| formula | symmetry | case | experiment | method | remark | result |
|---|---|---|---|---|---|---|
| monoclinic ordered Hf₀.₅Zr₀.₅O₂ | P2₁/c | interstitial magnesium atom (Mgᵢ) | - | r2SCAN | - | volume that one added Mg atom takes up 8.3 Å³; change of the cell's net moment with one Mg atom added 0.00 μB |
| monoclinic BaPd₂S₄ | P2₁/m | neutral palladium vacancy (V_Pd), Pd-rich regime | - | r2SCAN+rVV10 | - | formation energy 2.45 eV |
| tetragonal Tl₂CdGeTe₄ | I4̄2m | (110) face | - | HSE06, as a correction to r2SCAN+rVV10 | about 1.2 eV more on a face of like energy | ionisation energy by HSE06 3.98 eV; electron affinity by HSE06 at the most stable face 3.63 eV |
| tetragonal Sr₃Ru₂O₇ | I4/mmm | - | - | r2SCAN | - | shear modulus 81 GPa; Young's modulus 206 GPa |
| garnet-type Ca₃In₂Ge₃O₁₂ | - | - | - | HSE06 | - | calculated least direct gap 4.62 eV; calculated band gap with spin-orbit coupling 4.61 eV; density 5.03 g/cm³; energy above competing phases -45 meV/atom |
| hexagonal Zr₂Ni₃Si | P6₃/mmc | (101̄2) face, non-spin-polarized | - | PBEsol | - | surface energy 2.21 J/m2 |
| rhombohedral La₃Cu₂ | R3̄ | - | - | r2SCAN | the magnetic order is undecided | largest atomic moment 0.11 μB; magnetisation 0.06 T; size of the spin polarisation at Fermi level 2 % |
| CaIn2F8 | C2/m | - | - | r2SCAN+rVV10 | - | volume 14.3 Å³/atom |
| tetragonal NaZn₁₁ | I4₁/amd | - | - | r2SCAN | - | volume 15.6 Å³/atom |
| cubic Hg₃BeTe₄ | P4̄3m | - | - | HSE06 | - | calculated band gap 0.92 eV |
| cubic Mg₆VO₈ | Fm3̄m | - | - | r2SCAN+U | - | volume 9.9 Å³/atom |
| tetragonal AgCdGaTe₃ | I4̄2d | - | - | r2SCAN | - | calculated band gap 0.71 eV |
| SrMg6In4 | P-6m2 | - | - | PBEsol | - | volume 24.9 Å³/atom |
| orthorhombic ScNiB₄ | Pbam | - | volume = 8.84 Å³/atom (diffraction) | r2SCAN | - | volume 8.7 Å³/atom |
| tetragonal YB₄ | P4/mbm | (111) face | - | r2SCAN | - | surface energy 2.09 J/m2 |
| tetragonal YNi₄Sb₂ | P4₂/mnm | - | - | r2SCAN | - | formation energy -0.41 eV/atom |